LiCu2Lu [Fm-3m, No. 225], using the LuCu2In cell parameters by vdW-DF-cx → lowest optical phonon frequency at Γ (imaginary shown as negative) 86.13 1/cm
Pt2Ni3Cu5 [C2/m] by PET-OMat-S (machine-learned potential) → lowest optical phonon frequency at Γ (imaginary shown as negative) 78.56 1/cm
Cu8Ni3Co [Pm-3m, No. 221] by SevenNet-0 (machine-learned potential) → lowest optical phonon frequency at Γ (imaginary shown as negative) -55.43 1/cm
PdPt2 [P-3m1, No. 164] by EAM (force field) → lowest optical phonon frequency at Γ (imaginary shown as negative) 65.49 1/cm
Zn2NiPd [Pmmm, No. 47] by PBE → lowest optical phonon frequency at Γ (imaginary shown as negative) 124.8 1/cm
Sn2CdMgBa4 [R-3m, No. 166] by PBE → lowest optical phonon frequency at Γ (imaginary shown as negative) 40.85 1/cm
CaMgAsI [Pmm2] by LDA → lowest optical phonon frequency at Γ (imaginary shown as negative) 22.25 1/cm
VNbS4 [P-6m2] by rVV10 → lowest optical phonon frequency at Γ (imaginary shown as negative) 24.76 1/cm
WTeO3Se3 [Cmm2, No. 35] by PET-OMAD-S (machine-learned potential) → lowest optical phonon frequency at Γ (imaginary shown as negative) -121.8 1/cm
SnZn4SiO8 [I-4, No. 82], under biaxial strain of -0.5% in the (110) plane by PBEsol → lowest optical phonon frequency at Γ (imaginary shown as negative) 76.97 1/cm
NbTiBa2O6 [P4/mmm, No. 123] by MACE-MPA-0 (machine-learned potential) → lowest optical phonon frequency at Γ (imaginary shown as negative) -99.46 1/cm
Hf2CaBaO6 [I-42m, No. 121] by MACE-MPA-0 (machine-learned potential) → lowest optical phonon frequency at Γ (imaginary shown as negative) -103.4 1/cm
Au2Mg [Fd-3m, No. 227] by SevenNet-0 (machine-learned potential) → lowest optical phonon frequency at Γ (imaginary shown as negative) -32.20 1/cm
Cu3PS4 [Pmn21] by r2SCAN → lowest optical phonon frequency at Γ (imaginary shown as negative) 67.65 1/cm, ε_∞ (isotropic average) 8.652, orientationally averaged refractive index in the long-wavelength limit 2.941
TiSi2O6 [C2, No. 5], under biaxial strain of -1.5% in the (001) plane by rigid-ion Morse (force field) → lowest optical phonon frequency at Γ (imaginary shown as negative) 129.8 1/cm
InLiO2 [R-3m, No. 166] by LDA → lowest optical phonon frequency at Γ (imaginary shown as negative) 118.7 1/cm
antifluorite Rh2P by PBEsol → lowest optical phonon frequency at Γ (imaginary shown as negative) 252.9 1/cm
hcp Hf by PBE → lowest optical phonon frequency at Γ (imaginary shown as negative) 81.74 1/cm
Hg2SeTe [P3m1] by MACE-MPA-0 (machine-learned potential) → lowest optical phonon frequency at Γ (imaginary shown as negative) 25.03 1/cm
ordered W0.75Mo0.25S2 [P-6m2, No. 187], [1-100] axis strained uniaxially by +0.5% by PBE+D3(BJ) → lowest optical phonon frequency at Γ (imaginary shown as negative) 20.26 1/cm
Li2SbNbO6 [R-3], +0.75% uniaxial strain along [0001] by PBEsol → lowest optical phonon frequency at Γ (imaginary shown as negative) 134.9 1/cm
WReO6 [P4/mmm] by revPBE → lowest optical phonon frequency at Γ (imaginary shown as negative) 30.34 1/cm
La3FeAl2O9 [Cmmm] by MACE-MPA-0 (machine-learned potential) → lowest optical phonon frequency at Γ (imaginary shown as negative) 24.93 1/cm
HgZnSeTe [P3m1, No. 156] by r2SCAN → lowest optical phonon frequency at Γ (imaginary shown as negative) 24.21 1/cm
LuF3 [P-3m1, No. 164], under 12 GPa by PBEsol → lowest optical phonon frequency at Γ (imaginary shown as negative) 145.2 1/cm, ε_∞ (isotropic average) 2.484, orientationally averaged refractive index in the long-wavelength limit 1.576, linear birefringence (e-ray index minus o-ray index) 0.013; vs experimental value: LuF3 (Pnma) at ambient pressure: electronic permittivity 2.453 (along c, 295 K, polarized infrared reflectance), refractive index 1.525 (at 589 nm)
RuTiCa2O6 [P4/mmm, No. 123] by LDA → lowest optical phonon frequency at Γ (imaginary shown as negative) -201.4 1/cm
beta-GaSe, under biaxial strain of -0.75% in the (0001) plane by PBE+D3(BJ) → lowest optical phonon frequency at Γ (imaginary shown as negative) 18.88 1/cm
SnPbSTe [P4/mmm, No. 123] by optB88-vdW → lowest optical phonon frequency at Γ (imaginary shown as negative) -124.0 1/cm
Ru3Rh [P-6m2], -1.5% biaxial strain in the (0001) plane, other dimensions held by PBE → lowest optical phonon frequency at Γ (imaginary shown as negative) 126.2 1/cm
Nb2TaAsO10 [P-4, No. 81] by PET-OMat-S+D3(BJ) (machine-learned potential) → lowest optical phonon frequency at Γ (imaginary shown as negative) 67.64 1/cm
Ca2SbPO6 [Fm-3m, No. 225], under 4 GPa by MACE-MPA-0 (machine-learned potential) → lowest optical phonon frequency at Γ (imaginary shown as negative) -220.6 1/cm
In2Ru [Fddd, No. 70] by MACE-MPA-0 (machine-learned potential) → lowest optical phonon frequency at Γ (imaginary shown as negative) 46.37 1/cm